HISS predicts that Ru2BaAsP [I4mm, no. 107] has a theoretical energy band gap of 0.0 eV.
HSE06+D3(BJ) gives Lu3H3I2ClBr3 [Cm, no. 8] a theoretical energy band gap of 4.3 eV.
HSE06 gives Sn3GeC2Pb2 [R3m, no. 160] a theoretical energy band gap of 0.0 eV.
r2SCAN gives Zn2CsRbP2 [P-3m1, no. 164] a theoretical energy band gap of 0.8 eV.
HSE06 gives lanthanum diselenide (LaSe2) [Immm, no. 71] (+2.25% biaxial strain in (010), no Poisson relaxation) a theoretical energy band gap of 2.0 eV. Experiment gives LaSe2 (P21/c) a band gap of 1.06 eV (film, optical transmission).
r2SCAN gives Zn5CdO6 [P3m1, no. 156] a theoretical energy band gap of 0.6 eV.
rSCAN predicts that NbRuBi [F-43m] has a theoretical energy band gap of 0.6 eV.
PBEsol predicts that Zr2Cu2GeSiSb2 [P-4m2] (on the lattice of Zr2Cu2GeSiAs2) has a theoretical energy band gap of 0.0 eV.
HISS+SOC gives SnIn2BeAs2P2 [C2, no. 5] (at a pressure of 1 GPa) a theoretical energy band gap of 1.7 eV.
M05-2X predicts that ZnPbSSe [P6_3mc, no. 186] has a theoretical energy band gap of 3.7 eV.
HISS predicts that Ba2Cu2Cd2S5 [C2/m] has a theoretical energy band gap of 2.7 eV. In experiments on Ba2Cu2Cd2S5 (C2/m), the band gap is 2.21 eV (UV-vis diffuse reflectance).
r²SCAN50 predicts that ZnCd2O3 [Cc, no. 9] (at a pressure of 10 GPa) has a theoretical energy band gap of 4.6 eV.
evGW0@r²SCAN gives Al5GaPAs5 [P3m1, no. 156] ((0001) plane strained biaxially by -2.4%) a theoretical energy band gap of 2.0 eV.
r2SCAN predicts that Cs4Na3LiSe4 [I-42m] has a theoretical energy band gap of 2.8 eV.
RS-DDH predicts that NbTaBaO6 [Cm, no. 8] (uniaxially strained by +1.5% along [001]) has a theoretical energy band gap of 6.1 eV.
r²SCAN+rVV10+SOC gives PtZrS3Te [P3m1, no. 156] ((0001) plane strained biaxially by -1%) a theoretical energy band gap of 0.2 eV.